[HISS] Nb₂Ni₄Al₃Ge₃ (space group I4/mmm, #139): theoretical bandgap energy = 0.0 eV
[r²SCAN+SOC] Na₂CdSnCl₆ (space group R3, #146): theoretical bandgap energy = 3.1 eV
[PBEsol+SOC] W₃VC₂Si₂ (space group P3m1, #156): theoretical bandgap energy = 0.0 eV
[r²SCAN] Mn₂CoGa (space group F-43m, #216), under biaxial strain of +1.6% in the (111) plane: theoretical bandgap energy = 0.0 eV; vs measured: unstrained Mn2CoGa (F-43m): band gap 0 eV (metallic, no gap)
[HSE03] HfTiNb₈ (space group Cmmm, #65): theoretical bandgap energy = 0.0 eV
[MVS] CdZrN₂ (space group R-3m, #166): theoretical bandgap energy = 2.1 eV
[TASK] In₃P₂Sb (space group I-4m2, #119), under 3 GPa pressure: theoretical bandgap energy = 1.1 eV
[M06-SX] Hg₂AgInSe₄ (space group I-42m, #121): theoretical bandgap energy = 0.5 eV
[PBEsol+D3(BJ)] CsCP (space group R3m, #160): theoretical bandgap energy = 2.7 eV
[r²SCAN+D4] Lu₂Si₂O₇ (space group C2/m, #12), under biaxial strain of -3% in the (100) plane: theoretical bandgap energy = 5.1 eV; vs measured: unstrained Lu2Si2O7 (C2/m): optical gap 7.15 eV (10 K, exciton peak in synchrotron VUV luminescence excitation)
[HISS] Hg₅Se₂Te₃ (space group R3m, #160): theoretical bandgap energy = 0.0 eV
[LDA] CuPtSb (space group F-43m, #216): theoretical bandgap energy = 0.0 eV
[GGA-PBEsol] Nb₂O₅ (space group C2/m, #12) (remark: doubtful: a label or description may not fit the structure that was computed): theoretical bandgap energy = 2.6 eV; vs measured: Nb2O5 (amorphous): band gap 3.4 eV
[TPSSh] MgBe₂Se₃ (space group Cc, #9): theoretical bandgap energy = 3.4 eV
[HISS] Sn₃Si₇ (space group I-4m2, #119), under 1 GPa pressure (remark: doubtful): theoretical bandgap energy = 0.2 eV
[r²SCAN] TaZnAl₂ (space group I-4m2, #119): theoretical bandgap energy = 0.0 eV
[HSE06] InAl₄SbAs₄ (space group Imm2, #44), under biaxial strain of +0.5% in the (001) plane: theoretical bandgap energy = 1.6 eV
[GGA-PBEsol] Ti₂NbGeSi₅ (space group C2, #5): theoretical bandgap energy = 0.0 eV
[vdW-DF-cx+U] NaFeS3 (space group R-3), +2% biaxial strain in the (0001) plane: theoretical bandgap energy = 0.0 eV
[mBJ] Li₂ClI (space group I-42d, #122), under biaxial strain of +3% in the (001) plane, other dimensions fixed: theoretical bandgap energy = 6.2 eV
[HSE06] BaCaF₂ (space group R-3m, #166), uniaxially strained by +0.8% along [11-20]: theoretical bandgap energy = 0.0 eV
[HISS] Ti₃MoAl₄ (space group C2/m, #12): theoretical bandgap energy = 0.0 eV
[evGW0@PBEsol] Cs₂MgC₂O₆ (space group R-3m, #166): theoretical bandgap energy = 5.7 eV
[SG4] Pb₃MgSnTe₅ (space group R3m, #160): theoretical bandgap energy = 0.4 eV
[r²SCAN] AlHfZn (space group I4mm, #107): theoretical bandgap energy = 0.0 eV
[DD-RSH-CAM+SOC] SrHgO2 (space group P63/mmc), on the lattice of CaHgO2: theoretical bandgap energy = 5.1 eV
[HSE06] Cs2TaOBr5 (space group I4mm): theoretical bandgap energy = 3.1 eV
[HSE06] MgZr3N (space group Pmmm), -3.6% biaxial strain in the (100) plane, other dimensions held: theoretical bandgap energy = 0.0 eV
[SCAN0] ZnSc₂SnN₄ (space group I-4, #82), constrained to the ZnAl₂SnN₄ lattice: theoretical bandgap energy = 4.8 eV
[HSE03] Hf2S (space group P63/mmc), +2.4% uniaxial strain along [11-20]: theoretical bandgap energy = 0.0 eV
[GGA-PBEsol] D022-Mn₃Ga (space group I4/mmm, #139): theoretical bandgap energy = 0.0 eV; vs measured: band gap 0 eV (tetragonal DO22, a metal, no gap)
[HSE06] Ga₂AlPAs₂ (space group P3m1, #156), under 2 GPa pressure: theoretical bandgap energy = 1.9 eV